cubic palladium diselenide | PET-OMAD-S (machine-learned potential) | average volume per atom 19.4 Å³ per atom; vs experimental value: PdSe2 (Pbca): volume 21.20 Å³/atom (diffraction)
BiVN2F2 (Cmmm) | PBE | average volume per atom 14.3 Å³ per atom
SiO2 (P21) | non-SCC DFTB (tight binding) | average volume per atom 13.9 Å³ per atom; vs experimental value: SiO2 (P3121): volume 12.58 Å³/atom (diffraction)
vacancy-ordered double perovskite cesium hexachlorostannate(IV) | r2SCAN | average volume per atom 32.0 Å³ per atom; vs experimental value: volume 30.78 Å³/atom (diffraction)
Al4As3Bi (P-4m2) | PBE | average volume per atom 25.7 Å³ per atom
TiIrO4 (I-4m2) | SevenNet-l3i5 (machine-learned potential) | average volume per atom 12.3 Å³ per atom
Sn8Ge4Pb3Si (P3m1) | PET-OMAD-S (machine-learned potential) | average volume per atom 31.7 Å³ per atom
sodium cuprate(III) (C2/m) | r2SCAN | average volume per atom 11.4 Å³ per atom; vs experimental value: volume 11.44 Å³/atom (diffraction)
zirconium disilicide (Fddd) | PET-OMAD-S (machine-learned potential) | average volume per atom 16.2 Å³ per atom; vs experimental value: ZrSi2 (Cmcm): volume 16.71 Å³/atom (diffraction)
disilicon dinitride oxide (Cmc2_1) | PET-OMat-S (machine-learned potential) | average volume per atom 12.2 Å³ per atom; vs experimental value: volume 11.81 Å³/atom (diffraction)
Ge2SiN4 (R3m) | PET-MAD-S 1.6 (machine-learned potential) | average volume per atom 9.3 Å³ per atom
sodium niobium oxide (R3c) | PBEsol | average volume per atom 11.9 Å³ per atom; vs experimental value: volume 11.93 Å³/atom (84 K, diffraction)
PtPdTe2 (P2_1/m) | rev-vdW-DF2 | average volume per atom 23.9 Å³ per atom
TlLi3Te3 (Pm-3m) | PBE | average volume per atom 31.1 Å³ per atom
ordered SnS0.5Se0.5 (R-3m) | PET-MAD-S 1.6 (machine-learned potential) | average volume per atom 26.0 Å³ per atom
ordered Cd0.5Zn0.5Te (P3m1) | SevenNet-l3i5 (machine-learned potential) | average volume per atom 33.0 Å³ per atom
GaAl (C2/m) | PET-OMAD-S (machine-learned potential) | average volume per atom 16.7 Å³ per atom
Ni2CaSi (P6_3/mmc) | PET-OMat-S (machine-learned potential) | average volume per atom 16.8 Å³ per atom; vs experimental value: volume 17.16 Å³/atom (diffraction)
In3GaSb4 (P-43m) | LDA | average volume per atom 31.7 Å³ per atom
ordered Sn0.25Si0.5Ge0.25O2 (P-1) | MACE-MPA-0 (machine-learned potential) | average volume per atom 9.5 Å³ per atom
Ni2PdCo3Fe2 (Pmmm) | r2SCAN | average volume per atom 11.6 Å³ per atom
Pd6CoNi (P4/mmm) | PBEsol | average volume per atom 13.6 Å³ per atom
Pb5S2Se2Te (I4mm) | PET-OMAD-S (machine-learned potential) | average volume per atom 28.6 Å³ per atom
HfSSe (C2/m) | r2SCAN+D3(BJ) | average volume per atom 23.7 Å³ per atom